Within WC, K$_{2}$NaZnF$_{6}$ (I4/m) is found to have an atomic volume of 14.5 A^3/atom.
FeHgO (C2/m) (spin polarisation off) was studied in r2SCAN, where its atomic volume equals 16.7 A^3/atom.
Within SG4, AgCu$_{2}$AsSe$_{4}$ (I$\bar{4}$2m) is found to have an atomic volume of 22.2 A^3/atom.
FeCo$_{2}$B (Pnma) was studied in PET-OMat-S (machine-learned potential), where its atomic volume equals 9.5 A^3/atom.
Within rVV10, C$_{7}$H$_{5}$P (Pc) is found to have an atomic volume of 11.8 A^3/atom.
Within r2SCAN, Cs$_{2}$PF$_{6}$ (Fm$\bar{3}$m) is found to have an atomic volume of 20.0 A^3/atom.
Within OFR2, NbTaGe (P4/nmm) is found to have an atomic volume of 17.0 A^3/atom.
Within MS-PBEl, Si5Ge6C (P3m1) is found to have an atomic volume of 20.0 A^3/atom.
BeFe$_{2}$Si (Fm$\bar{3}$m) was studied in OFR2, where its atomic volume equals 9.5 A^3/atom.
LiAg$_{4}$ (Immm) was studied in SevenNet-l3i5 (machine-learned potential), where its atomic volume equals 17.5 A^3/atom.
Within PET-OMat-S (machine-learned potential), Hf$_{2}$Co (I4/mcm) is found to have an atomic volume of 18.0 A^3/atom.
Ni$_{3}$In$_{2}$Sn$_{3}$ (R$\bar{3}$m) was studied in WC, where its atomic volume equals 18.8 A^3/atom.
Y2Ni2In (Immm) was studied in r2SCAN, where its atomic volume equals 20.0 A^3/atom.
C$_{3}$H$_{9}$In (P4$_{2}$/n) (under an applied pressure of 4.5 GPa) was studied in PET-OMat-S+D3(BJ) (machine-learned potential), where its atomic volume equals 7.8 A^3/atom. When C3H9In (P42/n) at ambient pressure is measured, the volume is 10.27 Å³/atom (100 K, diffraction).
Within HSE06, SrMg2Au2In2 (R-3m) is found to have an atomic volume of 24.5 A^3/atom.
PtNi (P2$_{1}$3) was studied in EAM (force field), where its atomic volume equals 12.8 A^3/atom.